Calculated properties

1. MoSTe (No. 164), neutral Te vacancy defect (VTe), -0.8% biaxial strain in the (0001) plane of the ordered structure, 24-atom supercell: B3LYP calculated energy separation between the highest filled and lowest empty states 0.000 eV
2. Mg4SeTe3 (P3m1), neutral Mg vacancy (site 2 of 4), under -1% of biaxial strain in the (0001) plane (on the ordered crystal's own axes), 32-atom cell, from the pure elements: r²SCAN (remark: doubtful: it includes the strain energy of another functional's geometry) defect formation energy 4.1 eV
3. RbAlGeO$_{4}$ (No. 173): revPBE+D3(BJ) mean atomic volume 16 Å^3/atom
4. (100) RuNi surface (No. 12), 16.7 Å slab: PBE density of states within about 0.2 eV of the Fermi energy 1.249 states/eV per atom
5. rhombohedral diantimony triselenide, freestanding sheet, 3L: PBE+D3(BJ) valence band maximum below the vacuum level 5.1 eV; vs measured: Sb2Se3 (orthorhombic, Pbnm setting, Pnma): ionisation energy = 5.13 eV ((100) face, XPS valence band edge and secondary electron cut-off)
6. Sc$_{2}$In$_{2}$AlGaN$_{6}$ (No. 8): PBEsol density ρ 6.265 g cm⁻³, mean nearest-neighbour (NN) spacing 2.114 Å, length of lattice vector a 16.23 Å, unit-cell edge length b 3.130 Å, lattice parameter c 5.518 Å, β angle of the conventional unit cell 108.8 degrees
7. (001) palladium ditelluride surface (No. 205), 13.3 Å slab: LDA (remark: doubtful: it includes the strain energy of another functional's geometry) surface formation energy 0.6 J m-2
8. 2H-zinc monosulfide: r²SCAN ΔH$_{f}$ -1.0 eV per atom; vs measured: ZnS (sphalerite, F-43m): formation enthalpy = -202.9 kJ/mol, or -1.051 eV/atom (298 K)
9. Ge₃SSeTe (P3m1), (11-20) surface plane, 4.0-Å-thick slab: PBEsol mean nearest-neighbour (NN) spacing 2.528 Å, vertical distance between the film's topmost and bottommost nuclei 2.283 Å, minimum distance between any two atoms 2.423 Å
10. B$_{6}$P$_{5}$N (No. 157): LDA (remark: doubtful: it includes the strain energy of another functional's geometry) ΔH$_{f}$ -0.5 eV per atom
11. Al$_{3}$In$_{2}$As$_{3}$Sb$_{2}$ (No. 8): PET-MAD-S 1.6 (machine-learned potential) K$_{0}$ 56 GPa
12. Sn$_{2}$GeSi$_{5}$ (No. 38): LDA Voigt–Reuss–Hill shear modulus 51.26 GPa, Hill-averaged Young's modulus 126.0 GPa, highest Gamma-point phonon wavenumber of the calculated cell 472.2 cm⁻¹, mixing energy relative to Ge$_{3}$Si$_{5}$ and Sn$_{3}$Si$_{5}$ in the Amm2 structure -11.37 meV/atom, Poisson's ratio from the Hill-averaged bulk and shear moduli 0.229, empirical Vickers hardness estimate 7.740 GPa